Simulation summary

r²SCAN+rVV10 gives Ba₂GeTe₄ [Ama2, #40] a C44 of 12.5 GPa, a C55 of 12.1 GPa and a C66 of 11.4 GPa. r²SCAN+U+rVV10 gives cobalt(II) hexafluoroantimonate [P1̄, #2] a C24 of 1.3 GPa, a C25 of -0.3 GPa, a C26 of 0.3 GPa, a C34 of 0.1 GPa, a C35 of -2.7 GPa and a C36 of 1.5 GPa. r²SCAN predicts that Ag₂Au₃Sr₃ [Cmcm, #63] has a density of states at the Fermi energy including spin-orbit interaction of 0.29 per eV per atom. r²SCAN+U predicts that NaBaCe2(CO3)4F [P63/mmc] has a magnetization of 0.090 T. r²SCAN+U gives Fe₃H₆NaO₁₄S₂ [C2, #5] a volume of 10 A^3/atom. In experiments on Fe3H6NaO14S2 (R-3m), the volume is 9.86 Å³/atom (diffraction). r²SCAN+rVV10 gives CaAgScTe3 [P21/m] a C11 of 57.5 GPa, a C12 of 24.8 GPa, a C13 of 39.2 GPa, a C22 of 91.9 GPa, a C23 of 33.9 GPa and a C33 of 59.6 GPa. r²SCAN predicts that SrPt4Zn8 [I4/mmm] has a mean atoms-in-molecules (AIM) charge on Sr of 1.39 e, a mean atoms-in-molecules (AIM) charge on Pt of -1.00 e and a mean atoms-in-molecules (AIM) charge on Zn of 0.33 e. r²SCAN+U predicts that ordered PuI₀.₅Cl₁.₅ [C2/m, #12] has an occupied Cl 3p band center relative to the valence band maximum of -5.86 eV.